Calculated properties

MgZnGe₂O₆ (Pmc2₁), neutral vacant zinc site (Va_{Zn}), 40-atom simulation cell, with respect to the elemental phases / PET-OMat-S (machine-learned potential) / formation energy 5.17 eV
CV₂ (P3̄m1), neutral hydrogen at an interstitial site (Hᵢ), 27-atom supercell at +2.25% (0001) epitaxial strain / GGA-PBEsol / DOS within ~0.4 eV of E_F 0.608 states/eV per atom
SnGe3 (R3m) / GGA-PBE / mass density 5.181 g/cm³ / average nearest-neighbor distance 2.547 Å / length of lattice vector a 4.238 Å / unit-cell edge length c 20.81 Å / average distance d_avg from Ge to the 4 nearest atoms 2.582 Å
nevskite (BiSe), antimony on the bismuth site (Sb_{Bi}) (site 2 of 3), doped with 16.7% antimony / PBE+D3(BJ) / length of lattice vector a 4.197 Å / unit-cell edge length c 22.57 Å / average distance from the impurity site to the 6 nearest atoms 2.918 Å / atomic volume change ΔΩ/Ω_0 -1.446 %
In₄NPAs₂ (R3m), (112̄0)-oriented surface, film thickness 6.1 Å / r²SCAN / ionization energy 5.20 eV
HgGaAlO₄ (R3m), (112̄0)-oriented surface, film thickness 4.7 Å / MACE-MPA-0 (machine-learned potential) / surface formation energy 0.09 J m⁻²
SiGe₂N₄ (P2₁/m), gallium on the silicon site (Ga_{Si}), substitution level 1/4 / GGA-PBE / length of lattice vector a 8.019 Å / b lattice parameter 3.067 Å / unit-cell edge length c 8.049 Å / average distance from the impurity site to the 4 nearest atoms 1.902 Å / atomic volume change ΔΩ/Ω_0 2.435 %
AuCd-type MoPt, (001)-oriented surface, film thickness 19.7 Å / EAM (force field) / surface formation energy 2.08 J m⁻²
PdSeO₃ (P2₁/m), freestanding sheet, 2 ML / rev-vdW-DF2 / cleaving energy 0.41 J m⁻²
TiO₂ (Fd3̄m) / GLLB-SC / calculated max. energy gap near E_F 5.715 eV / calculated gap between the highest occupied and lowest unoccupied levels 5.715 eV; vs experimental value: TiO2 (anatase, I41/amd): band gap = 3.2 eV (bulk value)
MnP-type PdSi (Pnma), (010)-oriented surface, film thickness 6.9 Å / rev-vdW-DF2 / workfunction 4.77 eV
In2Ga4P3As3 (P1) / GGA-PBE (remark: doubtful: it includes the strain energy of another functional's geometry) / formation energy -0.31 eV per atom
Be2CdZnSe4 (Cm) / revPBE+D3 / electron effective mass m* 0.18 m_0
InCl (Cmcm) / PBE0 / calculated max. energy gap near E_F 1.770 eV / calculated gap between the highest occupied and lowest unoccupied levels 1.770 eV
MnGa₂Se₄ (I4̄2m), neutral antisite gallium on the manganese sublattice (Ga_{Mn}), 28-site supercell / GGA-PBE (remark: doubtful: the moment doesn't fit the electron count, so bands are partly filled on this k-mesh) / net spin magnetic moment per cell 4.593 μ_B / maximum spin magnetic moment on a single atom 4.044 μ_B
alpha-GeSe (Pnma), freestanding sheet, 4 ML / HSE / calculated lowest direct band-gap energy E_dir 1.379 eV; vs experimental value: GeSe (Pnma): smallest direct gap = 1.52 eV (nanostructure, 4 layers, diffuse reflectance)